First-principles data

Cs4PF (Pmn21, No. 31) (ε_biax = +4.5% in the (001) plane) was studied in optB88-vdW (remark: doubtful: it relaxed to a cell whose proportions differ from the given one's by over 8%), where its energy relative to the unstrained structure equals 5.546 meV/atom and its average in-plane normal stress (+ tensile, − compressive) equals 0.754 GPa.
Within PBE+U, GdTi3F15 (R3m, No. 160) is found to have a volume of 14 Å³ per atom.
Rh2Co4Ni (Imm2) (-2.4% biaxial strain in the (100) plane, other dimensions held) was studied in PBE, where its net spin moment equals 1.1 μ_B/atom.
Within PBEsol, TiCoNiAl (P4mm, No. 99) (remark: without LO-TO splitting) is found to have a maximum zone-center phonon frequency (no LO-TO splitting) of 359 cm-1.
Al2NP (P-3m1, No. 164) was studied in rSCAN, where its calculated band-gap energy equals 0.0 eV.
InGaMgO4 (R3m, No. 160) was studied in WC, where its calculated direct band gap equals 2.176 eV.
Within r2SCAN, VCoNiSi3 (R3m) (+2.4% uniaxial strain along [0001]) is found to have a volume of 13 Å³ per atom.
Within LDA, CsSb2Se6 (Fd-3m) (at 1.5 GPa) is found to have a near-Fermi-level density of states (DOS, window half-width ≈ 0.4 eV) of 0.525 states/eV per atom.
Within r2SCAN, ordered Cd0.5Zn0.5Se (P3m1, No. 156) is found to have a Hill shear modulus of 20.35 GPa, an isotropic Young's modulus in the Voigt–Reuss–Hill (VRH) scheme of 54.51 GPa, a C11 of 81.93 GPa, a C12 of 43.75 GPa and a C13 of 37.94 GPa.
Within PBE, Li2TaNbS6 (R3, No. 146) is found to have a hole effective mass (harmonic mean over directions) of 0.744 m₀.
Within PBE0@PBE, InAlGa2P4 (Cm) is found to have a calculated direct band gap of 2.643 eV.
PbSrZr2O6 (Amm2) was studied in PBEsol, where its calculated direct band gap equals 3.641 eV.
Within PBE, Hf3Zr4N7 (Immm, No. 71) is found to have a crystallographic density Dx of 9.919 g cm⁻³, a mean nearest-neighbor separation of 2.260 Å, a length of lattice vector a of 3.225 Å, a b of 4.567 Å, a unit cell dimension c of 22.70 Å and a mean bond length between the Zr site and its 6 nearest neighbours of 2.305 Å.
SnSi2O6 (C2, No. 5) (ε_biax = +1.6% in the (001) plane) was studied in PBE, where its hole effective mass (harmonic mean over directions) equals 2.797 m₀.
A sheet of MoO3 (+2% biaxial strain in its plane) was studied in HSE06@PBE, where its calculated band-gap energy equals 3.8 eV.
Within HSE06@PBE, SiO2 (Ima2, No. 46) (+1% strain applied along the [100] axis) is found to have a calculated direct band gap of 7.704 eV. Experimentally, unstrained SiO2 (P42/mnm) has an optical gap of 8.75 eV (single crystal, 290 K, optical absorption threshold).
TaNbMo2Co8 (P3m1, No. 156) (+1% strain applied along the [1-100] axis) was studied in MACE-MPA-0 (machine-learned potential), where its energy relative to the unstrained structure equals 0.948 meV/atom and its σ_uniaxial (tensile > 0) equals 2.415 GPa.
Within GW (G0W0@PBEsol), tetragonal perovskite BaTiO3 is found to have a calculated direct band gap of 3.750 eV. When it is measured, the smallest direct gap is 3.05 eV (298 K, optical absorption).
Within r2SCAN, Sr4Fe4O11 (Cmmm) (-3% uniaxial strain along [001], other dimensions held) is found to have a near-Fermi-level density of states (DOS, window half-width ≈ 0.4 eV) of 0.196 states/eV per atom, a degree of spin polarisation around EF of -40.66 %, a largest atomic spin magnetic moment of 3.795 μB, an energy relative to the unstrained structure of 11.25 meV/atom and a σ_uniaxial (tensile > 0) of -9.804 GPa. Experimentally, unstrained Sr4Fe4O11 (Cmmm) has an ordered moment of 3.55 μB (for Fe, the largest, as the other Fe site stays paramagnetic).
Within PBEsol, Ni (Fm-3m, No. 225) (AFM, alternating (001) planes) is found to have a crystallographic density Dx of 9.448 g cm⁻³ and a mean nearest-neighbor separation of 2.442 Å. As measured, Ni (cubic, Fm-3m) has a density of 8.9 g/cm³ (293 K).
AgCo2Ni (P4mm) was studied in PBE, where its c-axis Drude plasma frequency equals 5.292 eV, its directionally averaged resistivity–mean free path product equals 7.136 10⁻¹⁶ Ω m², its basal-plane ρλ equals 5.994 10⁻¹⁶ Ω m² and its ρ0λ along c equals 11.54 10⁻¹⁶ Ω m².
Within rVV10, TaWSSe3 (P3m1) (-1.2% biaxial strain in the (11-20) plane) is found to have a volume of 21 Å³ per atom.
NbMoN2 (P-3m1, No. 164) was studied in MACE-MPA-0 (machine-learned potential), where its compression modulus equals 384 GPa.
GeSi2N4 (P21/m, No. 11) (-1.6% strain applied along the [010] axis) was studied in PBEsol, where its σ_uniaxial (tensile > 0) equals -7.510 GPa.